Calculated properties

* In₂MoO₆ in P3̄1m: PBEsol lattice constant a 5.267 Å, lattice constant c 4.429 Å, density 6.579 g/cm³, mean distance to the nearest neighbour 1.978 Å
* M'-type yttrium tantalate, at 5 GPa: PBE lattice constant a 5.111 Å, lattice constant b 5.424 Å, lattice constant c 5.298 Å, density 7.598 g/cm³, mean distance to the nearest neighbour 1.981 Å, shortest distance from Ta to its first shell of neighbours 1.879 Å; vs lab value: YTaO4 (M' monoclinic, P2/c): density = 7.55 g/cm³ (lightly doped phosphor); YTaO4 (P2/c): a = 5.108 Å (powder XRD, on the paper's own axes)
* Si₃CGe₂ in P3m1: PBEsol lattice constant a 3.643 Å, lattice constant c 9.113 Å, density 3.828 g/cm³, mean distance to the nearest neighbour 2.152 Å, shortest distance from C to its first shell of neighbours 1.904 Å, longest distance from C to its first shell of neighbours 1.904 Å
* Sc₃InN₄ in Cmmm, -2.4% biaxial strain in the (001) plane: PBEsol lattice constant a 6.194 Å, lattice constant b 8.849 Å, lattice constant c 3.241 Å, density 5.715 g/cm³, mean distance to the nearest neighbour 2.195 Å, shortest distance from N to its first shell of neighbours 2.153 Å
* V₃GeN in Cmcm, at 5 GPa: r2SCAN lattice constant a 3.004 Å, lattice constant b 9.910 Å, lattice constant c 7.697 Å, density 6.943 g/cm³, mean distance to the nearest neighbour 2.087 Å, shortest distance from Ge to its first shell of neighbours 2.525 Å
* ilmenite sodium antimonate in R3̄, +0.5% biaxial strain in the (0001) plane: PBEsol lattice constant a 5.362 Å, lattice constant c 15.97 Å, density 4.829 g/cm³, mean distance to the nearest neighbour 2.067 Å, shortest distance from Sb to its first shell of neighbours 2.003 Å, longest distance from Sb to its first shell of neighbours 2.032 Å; vs lab value: unstrained NaSbO3 (R-3): a = 5.301, c = 15.932 Å (X-ray diffraction), density = 4.8 g/cm³ (powder, commercial grade, about 95% pure)
* NbReS₂Te₂ in Pmn2₁, +1.2% biaxial strain in the (001) plane: r2SCAN+D3(BJ) lattice constant a 3.398 Å, lattice constant b 6.137 Å, lattice constant c 12.96 Å, density 7.354 g/cm³, mean distance to the nearest neighbour 2.530 Å, shortest distance from Nb to its first shell of neighbours 2.416 Å
* MgZn3B in P6/mmm, at 6 GPa: PBE lattice constant a 5.244 Å, lattice constant c 5.740 Å, density 5.619 g/cm³, mean distance to the nearest neighbour 2.327 Å, mean distance from the Mg site to its first shell of neighbours 2.984 Å
* Ca₃PbF₈ in Cmmm, -3% biaxial strain in the (001) plane: PBE lattice constant a 7.733 Å, lattice constant b 10.99 Å, lattice constant c 4.100 Å, density 4.569 g/cm³, mean distance to the nearest neighbour 2.351 Å, shortest distance from Pb to its first shell of neighbours 2.496 Å
* Co₂Ni₃Si₁₀ in I4/mmm, -2.25% biaxial strain in the (001) plane: PBEsol lattice constant a 3.691 Å, lattice constant c 27.41 Å, density 5.112 g/cm³, mean distance to the nearest neighbour 2.285 Å, shortest distance from Si to its first shell of neighbours 2.274 Å, longest distance from Si to its first shell of neighbours 2.783 Å
* Mo₂TaN₃ in P3̄m1, at 1.5 GPa: PBEsol lattice constant a 2.862 Å, lattice constant c 8.463 Å, density 11.48 g/cm³, mean distance to the nearest neighbour 2.165 Å, mean distance from the Ta site to its 6 nearest neighbours 2.182 Å
* InGaSe₂ in R3m, -2.4% biaxial strain in the (0001) plane: PBE+D3(BJ) lattice constant a 3.803 Å, lattice constant c 24.76 Å, density 5.503 g/cm³, mean distance to the nearest neighbour 2.550 Å, shortest distance from In to its first shell of neighbours 2.614 Å, longest distance from In to its first shell of neighbours 2.618 Å
* W₂IrAg in Pmm2, at 12 GPa: PBE lattice constant a 2.747 Å, lattice constant b 4.478 Å, lattice constant c 4.892 Å, density 18.43 g/cm³, mean distance to the nearest neighbour 2.746 Å, shortest distance from Ir to its first shell of neighbours 2.746 Å
* GeSi₂O₆ in C2, -4.5% biaxial strain in the (001) plane: PBEsol lattice constant a 8.270 Å, lattice constant b 4.701 Å, lattice constant c 5.597 Å, density 3.430 g/cm³, mean distance to the nearest neighbour 1.637 Å, shortest distance from Si to its first shell of neighbours 1.621 Å
* In₂AlSb₃ in P3̄m1: PBEsol lattice constant a 4.213 Å, lattice constant c 10.16 Å, density 6.611 g/cm³, mean distance to the nearest neighbour 2.925 Å
* LaBi₂FeO₆ in R3: PBE lattice constant a 5.973 Å, lattice constant c 15.03 Å, density 7.601 g/cm³, mean distance to the nearest neighbour 2.168 Å
* HfSi₂N₄ in Cc, at 4 GPa: PBEsol lattice constant a 6.155 Å, lattice constant b 9.526 Å, lattice constant c 5.654 Å, density 6.644 g/cm³, mean distance to the nearest neighbour 1.755 Å, shortest distance from N to its first shell of neighbours 1.663 Å
* FeNbS₄ in P6̄m2: rVV10 lattice constant a 3.303 Å, lattice constant c 11.70 Å, density 4.160 g/cm³, mean distance to the nearest neighbour 2.406 Å
* Si3GeSn2 in Imm2, +0.8% uniaxial strain along [001]: r2SCAN lattice constant a 4.090 Å, lattice constant b 4.119 Å, lattice constant c 17.84 Å, density 4.358 g/cm³, mean distance to the nearest neighbour 2.484 Å, shortest distance from Ge to its first shell of neighbours 2.447 Å
* NiAs-type AuSn: PBEsol lattice constant a 4.334 Å, lattice constant c 5.531 Å, density 11.65 g/cm³, mean distance to the nearest neighbour 2.812 Å; vs lab value: a = 4.31, c = 5.5 Å (NiAs type, composition may deviate from nominal), density = 11.74 g/cm³ (δ, NiAs type)
* beta-quartz GeO2 in P6222: PBEsol lattice constant a 5.381 Å
* cesium lead tribromide in Amm2, -1.2% uniaxial strain along [010]: PBEsol lattice constant a 5.969 Å, lattice constant b 11.34 Å, lattice constant c 11.50 Å, density 4.947 g/cm³, mean distance to the nearest neighbour 3.096 Å, shortest distance from Br to its first shell of neighbours 2.944 Å; vs lab value: unstrained CsPbBr3 (orthorhombic, Pnma): density = 4.87 g/cm³ (300 K)
* Sn₂SSe₃ in P3̄m1, at 0.5 GPa: r2SCAN+D3(BJ) lattice constant a 3.777 Å, lattice constant c 24.26 Å, density 5.612 g/cm³, mean distance to the nearest neighbour 2.666 Å, shortest distance from S to its first shell of neighbours 2.605 Å, longest distance from S to its first shell of neighbours 2.605 Å
* Al₃As₂Sb in Imm2: PBE lattice constant a 4.172 Å, lattice constant b 12.51 Å, lattice constant c 5.891 Å, density 3.808 g/cm³, mean distance to the nearest neighbour 2.515 Å, shortest distance from As to its first shell of neighbours 2.487 Å
* europium digermanide in P6/mmm, +1% biaxial strain in the (0001) plane: LDA lattice constant a 4.324 Å, lattice constant c 4.001 Å, density 7.619 g/cm³, mean distance to the nearest neighbour 2.731 Å, shortest distance from Eu to its first shell of neighbours 3.199 Å, longest distance from Eu to its first shell of neighbours 3.199 Å; vs lab value: unstrained EuGe2 (hexagonal, EuGe2 type, P-3m1): density = 6.67 g/cm³ (pycnometry)
* C49 titanium disilicide: PBEsol lattice constant a 3.517 Å, lattice constant b 13.35 Å, lattice constant c 3.556 Å, density 4.139 g/cm³, mean distance to the nearest neighbour 2.486 Å, shortest distance from Si to its first shell of neighbours 2.394 Å; vs lab value: density = 3.85 g/cm³ (C49, X-ray); TiSi2 (Cmcm): a = 3.55, b = 13.49, c = 3.55 Å (film, X-ray diffraction, on the paper's own axes)
* 4H-zinc sulphide in P6₃mc: r2SCAN lattice constant a 3.808 Å, lattice constant c 12.46 Å, density 4.137 g/cm³, mean distance to the nearest neighbour 2.332 Å, shortest distance from Zn to its first shell of neighbours 2.332 Å, longest distance from Zn to its first shell of neighbours 2.338 Å; vs lab value: a = 3.82, c = 12.48 Å (4H); ZnS (phase not stated): density = 4.08 g/cm³ (CVD)
* TiNbAlC in P6₃mc: PBE lattice constant a 3.078 Å, lattice constant c 13.92 Å, density 5.227 g/cm³, mean distance to the nearest neighbour 2.322 Å
* Rh2O3(II)-type gallium(III) oxide, +1.2% biaxial strain in the (001) plane: PBEsol lattice constant a 7.455 Å, lattice constant b 5.078 Å, lattice constant c 5.077 Å, density 6.478 g/cm³, mean distance to the nearest neighbour 1.949 Å, shortest distance from Ga to its first shell of neighbours 1.936 Å; vs lab value: unstrained Ga2O3 (α, R-3c): density = 6.48 g/cm³ (293 K)
* Ti₈C₅ in R3̄m, -2.25% biaxial strain in the (0001) plane: PBE lattice constant a 5.996 Å, lattice constant c 15.06 Å, density 4.708 g/cm³, mean distance to the nearest neighbour 2.097 Å, shortest distance from Ti to its first shell of neighbours 2.089 Å, longest distance from Ti to its first shell of neighbours 2.144 Å; vs lab value: unstrained Ti8C5 (trigonal ordered, R-3m): a = 6.115, c = 14.9 Å
* SnGeSeTe in Pm: r2SCAN+rVV10 lattice constant a 4.726 Å, lattice constant b 4.106 Å, lattice constant c 11.49 Å, density 5.928 g/cm³, mean distance to the nearest neighbour 2.673 Å, β of the conventional cell 90.98 °
* Ga₃AlO₆ in Cm: PBEsol lattice constant a 12.15 Å, lattice constant b 3.006 Å, lattice constant c 5.775 Å, density 5.390 g/cm³, mean distance to the nearest neighbour 1.857 Å, β of the conventional cell 104.0 °